Calculated properties

With PBEsol, we obtain for the (1 1 1) γ′-TiCo₃ surface (8.2 Å film) a work function Φ of 4.90 eV.
Calculations on the (1 1 0) LiNO₂ surface (space group Imm2, No. 44) (13.9 Å film) with revTPSS yield an EA of 3.99 eV.
With PET-OMAD-S (machine-learned potential), we obtain for HfZrTaS₆ (space group Cm, No. 8) (remark: doubtful: it includes the strain energy of another functional's geometry) a formation energy per atom of -1.41 eV per atom.
Calculations on V_Ta (q = 0) in TaRe (space group Cmmm, No. 65) (32-atom cell, Re-rich) with LDA yield an energy of formation of 3.06 eV.
Calculations on the (112̄0) In₄NP₃ surface (space group R3m, No. 160) (4.1 Å film) with r²SCAN (remark: doubtful: it includes the strain energy of another functional's geometry) yield a surface energy per unit area of 0.48 J/m².
Calculations on the (1 0 0) Si₅C₂Ge₃ surface (space group I4̄m2, No. 119) (7.1 Å film) with r²SCAN yield a density of states within about 0.2 eV of the Fermi energy of 0.202 states/eV per atom.
With LDA, we obtain for a 2D sheet of Hf₄ZrS₁₀ (space group C2/m, No. 12) (2 layers) a computed bandgap of 0.93 eV.
Calculations on the (101̄0) MgIn₅ surface (space group P6̄2m, No. 189) (10.1 Å film) with AM05 yield a density of states within about 0.2 eV of the Fermi energy of 0.470 states/eV per atom.
Calculations on C substituting for N (site 4 of 8) in GeSi2N4 (space group Pm) (1 in 16) with PBE+D3(BJ) yield a M_tot per cell of 1 μ_B and a maximum local spin moment of 0.540 μ_B.
As measured, bulk AlP (F-43m) has a smallest direct gap of 3.62 eV (experimental value from Madelung's handbook). Calculations on the (112̄0) wurtzite aluminum phosphide surface (space group P6₃mc, No. 186) (3.9 Å film) with LDA yield a computed lowest direct band-gap energy E_dir of 2.292 eV.
Calculations on the (110) surface of InN (space group F-43m) (8.9 Å film) with AM05 yield a surface energy per unit area of 1.36 J/m².
With HSEsol, we obtain for a sheet of tetragonal BiOI (space group P4/nmm) (2 layers) a VBM depth below vacuum of 6.98 eV.
Calculations on a 2D sheet of HfZrS₂Se₂ (space group C2/m, No. 12) (2 layers) with optB86b-vdW yield an EA of 5.45 eV.
With r2SCAN0, we obtain for Mn_Si in Ge₃Si (space group P3m1, No. 156) (1 in 9) a M_tot per cell of 3 μ_B and a maximum local spin moment of 4.095 μ_B.
Calculations on the (1 1 0) NiCu₂ surface (space group Fm3̄m, No. 225) (9.4 Å film) with r2SCAN+rVV10 yield a computed bandgap of 0.00 eV.
Calculations on the (0 0 1) Sc₂InN₃ surface (space group Immm, No. 71) (9.7 Å film) with LDA (remark: doubtful: it includes the strain energy of another functional's geometry) yield a surface energy per unit area of 2.96 J/m².